Computed values

At the PET-OMat-S (machine-learned potential) level, D022 TaNi3 [No. 139] (-2.4% biaxial strain parallel to (001)) shows a lowest zone-centre optic mode frequency (negative when imaginary) of 143.1 1/cm.
According to MACE-MPA-0 (machine-learned potential), TaNb2Mn [No. 71] has an atomic volume of 16 Å³ per atom.
At the HSE06 hybrid DFT level, Li2BaBiP [No. 107] (remark: doubtful) shows a calculated Eg^dir of 0.740 eV.
According to r2SCAN meta-GGA, SrTiF5 [No. 15] has an atomic volume of 17 Å³ per atom.
At the HSE06 hybrid DFT level, ordered Cd0.2Zn0.8Se0.8Te0.2 [No. 160] (2 GPa) shows a calculated VBM–CBM gap of 0.7 eV.
According to PET-OMat-S (machine-learned potential), Zn2CdHgS3Se [Amm2] (+1.5% biaxial strain in the (100) plane) has an atomic volume of 24 Å³ per atom.
According to r2SCAN meta-GGA, ordered Sn0.25Ge0.25Si0.5O2 [No. 71] has a unit-cell parameter a of 5.736 Å, a unit-cell edge length b of 6.135 Å, a unit-cell edge length c of 6.298 Å, a ρ of 5.627 g/cm3 and a mean nearest-neighbour distance of 1.821 Å.
At the PET-OMAD-S+D3(BJ) (machine-learned potential) level, NaYSSe [No. 160] (remark: without LO-TO splitting) shows a highest-frequency Γ mode without LO–TO splitting of 270 1/cm.
At the HSE06 hybrid DFT level, Y2ScInN4 [Cmmm] (-2% uniaxial strain along [010]) shows an atomic volume of 13 Å³ per atom.
At the DFT (PBEsol) level, RbLi2InBr5Cl [P1] (at 1 GPa) shows an atomic volume of 29 Å³ per atom.
According to r2SCAN meta-GGA, Sr3P2 [C2/m] (remark: doubtful) has a harmonic average of the effective mass of holes over crystal directions of 0.916 m_e.
According to AM05+U, YZrAl4 [No. 216] has a N(E) within ~0.2 eV of EF of 0.367 states/eV per atom.
According to DFT (PBEsol), ordered Hf0.5Ti0.5O2 [No. 31] has an atomic volume of 9 Å³ per atom.
At the HSE12 level, stannite Cu2CoGeSe4 shows a calculated VBM–CBM gap of 1.4 eV.
According to r2SCAN+D3(BJ), NbSn2PtSe8 [No. 10] has a heat of formation of -0.5 eV per atom.
At the r2SCAN meta-GGA level, Y3Cd2Ag [No. 123] shows an intrinsic resistivity at 300 K of 36 μΩ·cm.
At the r2SCAN meta-GGA level, Ba5Sb2OTe [No. 123] shows an atomic volume of 39 Å³ per atom.
According to DFT (PBEsol), Ba2CN2Br2 [No. 12] has an atomic volume of 26 Å³ per atom.
According to r2SCAN meta-GGA, BaCaF4 [Cmcm] has an atomic volume of 19 Å³ per atom.
According to PET-MAD-S 1.6 (machine-learned potential), AgTe2S [Cm] has a lowest zone-centre optic mode frequency (negative when imaginary) of -45.76 1/cm.
According to r2SCAN meta-GGA, ordered RhAsSe0.5S0.5 [No. 6] has a highest phonon frequency at q = 0 for the cell used in the calculation of 344.6 1/cm and an energy relative to the composition-weighted average of RhAsS and RhAsSe in their Pmn21 forms of 11.04 meV/atom.
According to DFT (PBEsol), CaZnP [No. 12] (uniaxial strain ∥ [010]: +3%, transverse dimensions constant) has a strain energy of 5.934 meV/atom and a stress along the uniaxial loading direction (positive for tension) of 2.969 GPa.
At the OFR2 level, V2GaC [No. 160] (remark: doubtful: it includes the strain energy of another functional's geometry) shows a heat of formation of -0.6 eV per atom.
At the rVV10 level, ZrTiVS6 [No. 156] (using the ZrTiSnS6 cell parameters) shows a calculated VBM–CBM gap of 0.0 eV.
At the mTASK level, InGaBP3 [P3m1] (+1% biaxial strain in the (0001) plane) shows a calculated Eg^dir of 0.835 eV.
According to PET-OMat-S (machine-learned potential), Nb2Mo3 [No. 12] has a lowest zone-centre optic mode frequency (negative when imaginary) of 142.9 1/cm.
At the DFT-LDA level, YScAl2Ge2 [Pm] shows a N(E) within ~0.4 eV of EF of 0.326 states/eV per atom.
According to DFT (PBEsol), ScNbO4 [No. 216] has a GH of 11.93 GPa, a VRH-averaged elastic modulus E of 34.03 GPa, a c11 of 87.55 GPa, a c12 of 71.56 GPa and a c44 of 15.60 GPa.
At the r2SCAN meta-GGA level, R-Nb2O5 [No. 12] (shear strain of +1.8% between the [010] and [001] directions) (remark: doubtful: two programs disagree under PBEsol) shows a mean nearest-neighbour distance of 1.854 Å and a shortest O–X distance (X in the first shell) of 1.774 Å.
According to SevenNet-0 (machine-learned potential), PdPtAgAl [No. 139] (using the PdPtAgGa cell parameters) (remark: without LO-TO splitting) has a highest-frequency Γ mode without LO–TO splitting of 351 1/cm.
At the AM05 level, cubic BaSnO3 shows an atomic volume of 14 Å³ per atom. Measurements on it find a volume of 13.87 Å³/atom (diffraction).
At the mBEEF level, ScPdAs [No. 216] shows a harmonic average of the effective mass of holes over crystal directions of 0.181 m_e.